Calculated properties

With HISS+SOC, we obtain for MgLaAgSiGe [C2221] a calculated electronic band gap of 0.0 eV.
Calculations on Cu$_2$SSeSiTe$_2$Zn [Cm] with HSE yield a calculated direct gap E$_g$,dir of 1.055 eV.
With HSE, we obtain for Ca$_2$NiRhZn [Imm2] (at 3 GPa) a lowest optical phonon frequency at Γ (imaginary shown as negative) of 117.4 cm-1.
With r²SCAN, we obtain for Cu$_3$Ga [Fm$\bar{3}$m] a D$_{calc}$ of 8.892 g cm⁻³, an average nearest-neighbor distance of 2.509 Å, a cell length a of 5.794 Å and a ⟨d⟩ from the Cu site to its 8 NNs of 2.509 Å.
With optB88-vdW, we obtain for Cu$_4$Si$_2$Ti$_3$ [P$\bar{6}$2m] an E$_f$ of -0.4 eV/atom.
With ωB97X, we obtain for chalcopyrite N$_2$SnZn [I$\bar{4}$2d] (at 2.5 GPa) a volume of 13 Å³/atom.
With HSE, we obtain for Mg4PdIn [I422] a lowest optical phonon frequency at Γ (imaginary shown as negative) of 89.70 cm-1.
With HSEsol, we obtain for Se$_8$Sn$_3$Ti [P2/m] (+3.6% uniaxial strain along [100], other dimensions held) a calculated electronic band gap of 0.0 eV.
With HSE, we obtain for GePt [R$\bar{3}$m] a density of electronic states g(E) within roughly 0.2 eV on either side of the Fermi level of 0.281 states/eV per atom and a mean magnitude of the group velocity on the Fermi surface of 12.25 10⁵ m/s.
Calculations on CdCu$_2$S$_2$SiTe$_2$ [C2] with HSE yield an E$_f$ of -0.5 eV/atom.
With PET-MAD-S 1.6 (machine-learned potential), we obtain for Ta$_3$W$_5$ [Im$\bar{3}$m] a Voigt–Reuss–Hill shear modulus of 81.77 GPa, a Hill-averaged Young's modulus of 215.5 GPa, an elastic tensor component C$_{11}$ of 299.8 GPa, an elastic tensor component C$_{12}$ of 145.6 GPa, an elastic tensor component C$_{44}$ of 85.05 GPa and a Hill-averaged Poisson ratio of 0.318.
Calculations on Cd$_2$Pb$_2$SeTe$_3$ [P3m1] with BEEF-vdW yield a volume of 41 Å³/atom.
With GGA-PBEsol, we obtain for MoO$_6$RbS [P312] (remark: doubtful: differences from other cells or methods may come from unequal k-meshes, smearings or other settings) a largest local magnetic moment (spin contribution) of 0.113 Bohr magnetons.
Calculations on TlPbGaBr6 [P3] with r²SCAN yield a lowest optical phonon frequency at Γ (imaginary shown as negative) of 17.81 cm-1.
Calculations on Cl$_2$INa [C2/c] (+2% biaxial strain in the (001) plane, other dimensions held) with r²SCAN yield a total energy per atom referenced to zero strain of 2.526 meV/atom and an average in-plane normal stress (+ tensile, − compressive) of 0.626 GPa.
With GLLB-SC, we obtain for wurtzite BeTe [P63mc] (at 4 GPa) a calculated direct gap E$_g$,dir of 4.034 eV. Experiment gives BeTe (F-43m) at ambient pressure a smallest direct gap of 4.2 eV.
With r²SCAN, we obtain for CdMg$_5$O$_6$ [P2/m] (on the lattice of Mg5ZnO6) an average nearest-neighbor distance of 2.062 Å and a ⟨d⟩ from the Cd site to its 6 NNs of 2.228 Å.
With EAM (force field), we obtain for AlCu$_2$Ni [I4/mmm] (remark: doubtful: it relaxed to a cell whose proportions differ from the given one's by over 8%; without LO-TO splitting) a highest optical phonon frequency at Γ of 304 cm-1.
With optB88-vdW, we obtain for SeSn [P3m1] (remark: doubtful: it relaxed to a cell whose proportions differ from the given one's by over 8%) a volume of 31 Å³/atom. Measurements on SeSn (Fm-3m) find a volume of 27.27 Å³/atom (diffraction).
Calculations on Br$_2$HK [R$\bar{3}$m] (-3.6% uniaxial strain along [1-100], other dimensions held) with HSE06+BSE yield a binding energy of the lowest Q = 0 exciton of 1.234 eV, a lowest dipole-allowed exciton energy of 4.454 eV and a n at 589 nm including e–h interaction of 1.806.
Calculations on Ba$_2$GeSn [Amm2] with HSE yield an aggregate shear-wave velocity V$_S$ of 1.942 km s⁻¹ and a Debye temperature from elastic wave velocities of 193.1 K.
With MACE-MPA-0 (machine-learned potential), we obtain for AuCl$_2$IRb$_4$ [P2/m] a bulk modulus B of 13 GPa.
Calculations on F [P6$_3$/m] (at 1 GPa) with GW (G0W0 from PBEsol) yield a calculated electronic band gap of 10.7 eV.
Calculations on PtTa [Pmma] with r²SCAN yield a lowest optical phonon frequency at Γ (imaginary shown as negative) of 56.43 cm-1.
Calculations on CsH$_2$KPt [R3m] with GGA-PBEsol yield a static dielectric constant of 7.
Calculations on alpha′-Ag$_3$In [Pm$\bar{3}$m] (+1.12% shear strain between [001] and [110]) with r²SCAN yield an average nearest-neighbor distance of 2.950 Å, a d$_{min}$(In–first shell) of 2.950 Å and a longest In–neighbour distance in the first coordination sphere of 2.973 Å.
Calculations on CLu$_5$ [R$\bar{3}$m] (on the lattice of Sc5C) with GGA-PBEsol yield a lowest optical phonon frequency at Γ (imaginary shown as negative) of 28.20 cm-1.
With GGA-PBEsol, we obtain for Hf$_3$Zr [Cmmm] (remark: without LO-TO splitting) a highest optical phonon frequency at Γ of 152 cm-1.
Calculations on Zr2TaNbO8F2 [P2] with OFR2 yield a volume of 13 Å³/atom.
With PET-OMat-S+D3(BJ) (machine-learned potential), we obtain for BaSr2Mg6N6 [P-31m] a bulk modulus B of 94 GPa.
With HSE, we obtain for CuRh$_3$ [I4/mmm] (on the lattice of IrRh3) a density of electronic states g(E) within roughly 0.2 eV on either side of the Fermi level of 0.707 states/eV per atom and a mean magnitude of the group velocity on the Fermi surface of 4.996 10⁵ m/s.
Calculations on SSeSi [C2/m] (-3% biaxial strain in the (001) plane) with rVV10 (remark: without LO-TO splitting) yield a highest optical phonon frequency at Γ of 553 cm-1.